Calculated properties

[r²SCAN] LuSc₂N in R3̄m (remark: doubtful): intrinsic resistivity at 300 K = 196.9 uOhm cm
[HSE] Cs₂VI₃F in Immm, ε_[010] = +3%, uniaxial: theoretical band-gap energy = 2.83 eV
[GGA-PBEsol] BaSrAl₄O₈ in P1 (remark: doubtful): harmonic average of the effective mass of holes over crystal directions = 8.946 m0
[r²SCAN] Mg₂PtAl in P6₃/mmc: heat of formation = -0.76 eV atom⁻¹
[GW (G0W0 from r2SCAN)] BeAlSiPN₂ in Cc: theoretical band-gap energy = 2.66 eV
[HSE] TiMoCo₆ in P4/mmm: theoretical band-gap energy = 0.00 eV
[r²SCAN] Au in R-3m: density of electronic states g(E) within roughly 0.2 eV on either side of the Fermi level = 0.286 states/eV per atom, free-carrier plasma energy averaged over all directions = 8.982 eV, Drude ħω_p (ab-plane component) = 9.017 eV, free-carrier plasma energy in the c direction = 8.911 eV, orientationally averaged ρλ figure of merit = 8.536 10⁻¹⁶ Ω m², ab-plane ρ × λ = 8.314 10⁻¹⁶ Ω m²; vs experiment: Au (Fm-3m): plasma energy = 9.1 eV (Drude plasma energy), plasma energy = 8.7 eV; Au (phase not stated): plasma energy = 9.03 eV (Drude parameter)
[vdW-DF3-opt2] Mg₂AuSn in P4/mmm: avg. Fermi velocity vF = 10.60 10⁵ m/s
[PBEsol on HSE06 bands+SOC] InGa₃N₄ in Amm2, under biaxial strain of -2% in the (001) plane: orientation-averaged electron mobility at room temperature = 2210 cm²/(V s), average electron mobility μe parallel to the strain plane at room temperature = 2243 cm²/(V s), electron mobility μe normal to the strain plane at room temperature = 2144 cm²/(V s), one-third of the trace of the hole mobility tensor at room temperature = 146.8 cm²/(V s), mean mobility of holes parallel to the strained plane at room temperature = 177.4 cm²/(V s), component of the hole mobility tensor normal to the strained plane at room temperature = 85.48 cm²/(V s)
[RPA@r2SCAN] Ti2Ir2Rh3Pt in Fmmm: alloy formation enthalpy from the P4/mmm parent compounds TiIrPt₂ and TiIrRh₂ = -31.75 meV/atom
[GGA-PBEsol] PdInO₂ in P6₃/mmc: elastic tensor component C33 = 409.6 GPa, elastic tensor component C44 = 27.01 GPa, polycrystalline Poisson's ratio ν (Hill average) = 0.359, polycrystalline P-wave velocity = 5.165 km s⁻¹, polycrystalline transverse sound velocity = 2.420 km s⁻¹, ΘD (elastic) = 337.7 K
[OFR2] LaRuRh in Imma (remark: doubtful: it includes the strain energy of another functional's geometry): heat of formation = -0.42 eV atom⁻¹
[PET-OMAD-S (machine-learned potential)] InB₃Sb₄ in R3m, under an applied pressure of 10 GPa: atomic volume = 18.9 Å³ per atom
[SevenNet-l3i5 (machine-learned potential)] KCuC₂ in P4/mmm (remark: without LO-TO splitting): highest optical phonon frequency at Γ = 1938 cm⁻¹; vs experiment: KCuC2 (P42/mmc): highest zone-centre phonon = 1959 cm⁻¹ (powder, Raman)
[HSE] CoNiGeSi in Pmn21 (remark: doubtful): density of electronic states g(E) within roughly 0.2 eV on either side of the Fermi level = 0.166 states/eV per atom
[SG4] Ta₃W₂Co in P4/mmm: atomic volume = 15.8 Å³ per atom
[GGA-PBEsol] MnCoZn₄ in P4/mmm, ε_[100] = -2%, uniaxial: c = 10.19 angstrom, crystal density = 8.294 g/cm³, average nearest-neighbour interatomic distance = 2.511 angstrom, shortest Mn–neighbor distance in the first coordination shell = 2.572 angstrom, first-shell Mn bond distance (max.) = 2.734 angstrom, mean lateral strain ε_lat = 0.903 %
[r2SCAN-L] LaGa₃Al₂ in P3̄m1: density of electronic states g(E) within roughly 0.2 eV on either side of the Fermi level = 0.312 states/eV per atom
[GGA-PBEsol] InAl₅As₃Sb₃ in P3m1, under biaxial strain of -1.5% in the (112̄0) plane: theoretical direct gap Eg,dir = 0.305 eV
[PET-MAD-S 1.6 (machine-learned potential)] Ba₂SrMgAg₂ in I4/mmm: atomic volume = 34.5 Å³ per atom
[r²SCAN] Zr₂V₂W₃ in R3̄m: intrinsic resistivity at 300 K = 41.8 uOhm cm
[r2SCAN+rVV10] ZrTaSi2Te2 in Imma: heat of formation = -0.67 eV atom⁻¹
[r2SCAN+D3(BJ)] TiPt₂Se₆ in P3̄m1, under an applied pressure of 4 GPa: ΔV/V0 = -8.090 %
[GGA-PBEsol] Y₃IrNi₂ in P4/mmm: bulk modulus K = 106 GPa